First-principles data

Crystal, Space group, Theory, Calculated band gap [eV], measured
TaAsO₄, Pna2₁, hybrid DFT (HSE06), 4.42, -
Al2Cr2O9, P-3m1, hybrid DFT (HSE06), 3.50, -
Nb₈Si₁₁As₅, Pmm2, DFT (r2SCAN), 0.00, -
Na₄MgMoN₄, I222, hybrid DFT (HSE06), 3.01, -
CsLa2PaO6, P-3m1, hybrid DFT (HSE06), 4.57, -
HgZn3Te4, P3m1, hybrid DFT (HSE06), 1.30, -
B2 PdCu, Pm3̄m, DFT (r2SCAN), 0.00, "band gap 0 eV (metallic, no gap)"
Ba₆Mo₅O₂₀(AsO₄), P1̄, hybrid DFT (HSE06), 1.73, -
GdCu₈Cd₃GaGe₃Te₄Se₁₂, Cm, r2SCANh, 0.87, -
BeHf₄Zr₂Cl₁₂, P1, hybrid DFT (HSE06), 1.61, -
CaMg₂AsP, P2/c, hybrid DFT (HSE06), 1.99, -
Li₄TiSe₄, Pnma, hybrid DFT (HSE06), 3.08, -